formula, symmetry, system, theory, remark, result, observed
L12 Cu3Pd, -, on the lattice of AuCu3, PBEsol, doubtful, mean Fermi velocity 6.205 10⁵ m/s, -
CsCl-type CuPd, -, +3% biaxial strain in the (110) plane, r2SCAN, -, "mean Fermi velocity 4.438 10⁵ m/s; Drude plasma energy (mean over directions) 5.878 eV; resistivity times mean free path, ρλ (mean over directions) 10.37 10⁻¹⁶ Ω m²; energy relative to the unstrained cell 18.56 meV/atom; mean in-plane stress, positive in tension 6.952 GPa", -
L10 CuNi, -, -, PBEsol, -, "mean Fermi velocity 2.920 10⁵ m/s; Drude plasma energy (mean over directions) 5.842 eV; Drude plasma energy (in the basal plane) 6.097 eV; Drude plasma energy (along c) 5.296 eV; resistivity times mean free path, ρλ (mean over directions) 6.541 10⁻¹⁶ Ω m²; resistivity times mean free path, ρλ (in the basal plane) 5.825 10⁻¹⁶ Ω m²", -
rock-salt LaSb, Fm-3m, -2% biaxial strain in the (001) plane, PBE+D3, -, "mean Fermi velocity 4.980 10⁵ m/s; Drude plasma energy (mean over directions) 1.745 eV; Drude plasma energy (in the basal plane) 1.762 eV; Drude plasma energy (along c) 1.709 eV; resistivity times mean free path, ρλ (mean over directions) 86.51 10⁻¹⁶ Ω m²; resistivity times mean free path, ρλ (in the basal plane) 84.58 10⁻¹⁶ Ω m²", -
HfOs, Pm-3m, -, AM05, doubtful, mean Fermi velocity 7.035 10⁵ m/s, -
L11 PtCu, R-3m, at 10 GPa, PBE, -, "mean Fermi velocity 7.864 10⁵ m/s; Drude plasma energy (mean over directions) 7.292 eV; Drude plasma energy (in the basal plane) 8.156 eV; resistivity times mean free path, ρλ (mean over directions) 7.892 10⁻¹⁶ Ω m²; resistivity times mean free path, ρλ (in the basal plane) 6.443 10⁻¹⁶ Ω m²; resistivity times mean free path, ρλ (along c) 14.35 10⁻¹⁶ Ω m²", -
TiSe (titanium(II) selenide), "P-6m2, no. 187", -, PBEsol, -, mean Fermi velocity 2.328 10⁵ m/s, -
NbTaP2, "P4/mmm, no. 123", -, optB88-vdW, doubtful, mean Fermi velocity 6.284 10⁵ m/s, -
cubic rhenium(VI) oxide, "Pm-3m, no. 221", "+2.4% biaxial strain in the (001) plane, other dimensions held", PBEsol, -, "mean Fermi velocity 8.339 10⁵ m/s; Drude plasma energy (mean over directions) 5.571 eV; Drude plasma energy (in the basal plane) 5.523 eV; Drude plasma energy (along c) 5.668 eV; resistivity times mean free path, ρλ (mean over directions) 13.46 10⁻¹⁶ Ω m²; resistivity times mean free path, ρλ (in the basal plane) 13.47 10⁻¹⁶ Ω m²", "ReO3 (Pm-3m): plasma energy 5.5 eV (by Drude analysis of optical data, on a bulk sample); unstrained ReO3 (Pm-3m): plasma energy 5.5 eV"
AlMg, "Fd-3m, no. 227", on the lattice of LiAl, LDA, doubtful, mean Fermi velocity 10.39 10⁵ m/s, -
Cu2TaZr, "P-6m2, no. 187", -, LDA (VWN), doubtful, mean Fermi velocity 3.351 10⁵ m/s, -
InAg2, "R-3m, no. 166", -, r2SCAN, -, "mean Fermi velocity 12.18 10⁵ m/s; Drude plasma energy (mean over directions) 8.808 eV; Drude plasma energy (in the basal plane) 9.037 eV; Drude plasma energy (along c) 8.329 eV; resistivity times mean free path, ρλ (mean over directions) 8.703 10⁻¹⁶ Ω m²; resistivity times mean free path, ρλ (in the basal plane) 8.111 10⁻¹⁶ Ω m²", -